Pb4SnSe5 (R-3m)
functional: PET-OMAD-S (machine-learned potential)
formation energy: -0.51 eV per atom

Nb₃WFe₂ intermetallic (P4/mmm), opposite spins on successive (100) layers
functional: r²SCAN
calculated band gap: 0.00 eV

V₂Pd₂GeSi (Pmc2₁), in the Ta₂Pd₂GeSi lattice
functional: PBEsol
bulk modulus: 128 GPa

MgGa6Al (P4/mmm), at 10 GPa
functional: HSEsol
calculated band gap: 0.00 eV

Ce2PdPt5Al4 (Cmmm)
functional: PBEsol
net magnetic moment: 0.11 μB per atom

PbCdTe2 (P3m1)
functional: HSE06@PBE
calculated band gap: 1.22 eV

BaGe2O3 (C2/c), at 2 GPa
functional: evGW0@PBEsol
calculated band gap: 2.65 eV

In₂Al₇ intermetallic (P-31m)
functional: SevenNet-0 (machine-learned potential)
lowest optical phonon at the zone centre (negative if imaginary): -65.15 cm⁻¹

titanium aluminum carbide (Ti₆Al₂C) (Fm-3m)
functional: PBEsol
formation energy: -0.43 eV per atom

MnSn₂O₂Cl₂ (C2/m), magnetic configuration: parallel
functional: r2SCAN+rVV10
largest spin moment on one atom: 4.492 μB

thallium lead bromide (TlPbBr₃) (I4/mcm)
functional: LAK
remark: doubtful: it includes the strain energy of another functional's geometry
energy relative to the Pnma structure: 49.74 meV/atom

chalcopyrite copper indium sulfide
functional: PET-OMAD-S (machine-learned potential)
volume: 20.8 Å³ per atom
experiment: volume = 21.22 Å³/atom (diffraction)